GGA-PBEsol gives Be₂Pb₅S₅Se₂ (Cm) a volume per atom of 25.3 Å³/atom. HSE gives TaMoRh8 (Cmmm) (-2% biaxial strain in the (001) plane) a volume per atom of 13.8 Å³/atom. SevenNet-l3i5 (machine-learned potential) gives Ni2CoAl5 (Imm2) a volume per atom of 12.9 Å³/atom. HSE gives ErV₂ (P6/mmm) a volume per atom of 18.0 Å³/atom. GGA-PBEsol predicts that BaYBS4 (C2/m) has a volume per atom of 22.2 Å³/atom. r²SCAN gives WCo5 (Cmmm) a volume per atom of 11.3 Å³/atom. HSE predicts that CsLiCdSe2 (P2/m) has a volume per atom of 29.3 Å³/atom. r²SCAN gives MoPSb (Cmc21) (-0.8% biaxial strain in the (100) plane) a volume per atom of 17.8 Å³/atom. rVV10 predicts that C₁₅Bi₂O₁₅W₃ (P1̄) (at 1.5 GPa) has a volume per atom of 15.6 Å³/atom. In the lab, C15Bi2O15W3 (P-1) at ambient pressure shows a volume of 17.61 Å³/atom (diffraction). r²SCAN gives Mo4TaN4 (I4/m) a volume per atom of 10.8 Å³/atom. DFT-LDA gives KAlO2 (Pbca) (-0.8% biaxial strain in the (001) plane) a volume per atom of 13.4 Å³/atom. As measured, unstrained KAlO2 (Pbca) has a volume of 14.35 Å³/atom (300 K, diffraction). OFR2 predicts that PdPt2Al (P4/mmm) has a volume per atom of 14.5 Å³/atom. r2SCAN+D3(BJ) gives Ni₂TeSe₃ (R3̄m) a volume per atom of 20.1 Å³/atom. WC predicts that InFeGaF₆ (C2) (spins parallel) has a volume per atom of 16.0 Å³/atom. HSE12s gives Mg₆Pd₂AlGa (Pmm2) (-1% uniaxial strain along [010]) a volume per atom of 19.1 Å³/atom. r²SCAN gives D022 TaAl3 (I4/mmm) a volume per atom of 15.6 Å³/atom. In the lab, it shows a volume of 15.75 Å³/atom (293 K, diffraction).